DFT results

In the lab, unstrained CdO (Fm-3m) shows a volume of 12.94 Å³/atom (diffraction). We ran r²SCAN on CdO (Fm-3m) (-2% biaxial strain in the (001) plane) and found that its volume is 12.8 Å³ per atom.

In the lab, Al0.40Ga0.60As (alloy, F-43m) shows a band gap of 1.92 eV (film, 296 K, band-edge photoluminescence peak energy, composition by AES). When Al2Ga3As5 (Imm2) is calculated with SG4, the theoretical smallest direct gap is 1.028 eV.

When Sb4As2TeS3 (Cm) (-1.6% uniaxial strain along [010]) is calculated with vdW-DF-C09 (remark: doubtful: the gap is so narrow that the bands may be crossed or inverted), the theoretical smallest direct gap is 0.146 eV.

When Pt4Ag3 (R3) is calculated with PET-OMAD-S (machine-learned potential), the lowest optical phonon at the zone centre (negative if imaginary) is 92.31 cm⁻¹.

When LiHfNO (Pmmn) is calculated with MACE-MPA-0 (machine-learned potential) (remark: doubtful: the cell is unstable against strain in DFT), the shear modulus (Hill average) is 90.96 GPa, the Young's modulus (Hill average) is 226.8 GPa, the Poisson's ratio (Hill average) is 0.247, the longitudinal speed of sound in a polycrystal is 5.705 km/s, the transverse speed of sound in a polycrystal is 3.307 km/s and the elastic Debye temperature is 495.1 K.

When Nb2SbO7F (Cmmm) is calculated with DFT-LDA, the hole mass (harmonic mean over directions) is 2.263 m_e.

When RuBi4Br2 (I4/m) (+1% biaxial strain in the (110) plane) is calculated with r²SCAN+D3(BJ) (remark: doubtful: the cells may differ in a second way, such as a distortion that only some of them made, so their differences needn't come from the stated change), the density is 8.238 g/cm³ and the strain normal to the (110) plane is -1.315 %.

When Mg2BeCd3S6 (P3m1) is calculated with r²SCAN, the mean electron mass is 0.26 electron masses.

We ran r²SCAN on Ti4InAs3 (P63/mmc) and found that its density is 6.001 g/cm³, its mean distance to the nearest neighbour is 2.581 Å, its lattice constant a is 3.596 Å, its lattice constant c is 26.25 Å and its mean distance from the As site to its 6 nearest neighbours is 2.551 Å.

We ran evGW0@PBEsol on Na2CdGeSe3Te (Cm) and found that its theoretical band gap is 1.74 eV.

When Sr2AlNbO6 (Fm-3m) (+3% biaxial strain in the (001) plane) is calculated with M06-2X, the theoretical band gap is 7.77 eV.

We ran WC on InAl2 (P-3m1) and found that its density of states within about 0.2 eV of the Fermi level is 0.426 states/eV per atom, its mean Fermi velocity is 12.98 10⁵ m/s, its shear modulus (Hill average) is 6.85 GPa, its Young's modulus (Hill average) is 19.78 GPa, its elastic constant C11 is 84.45 GPa and its elastic constant C12 is 58.22 GPa.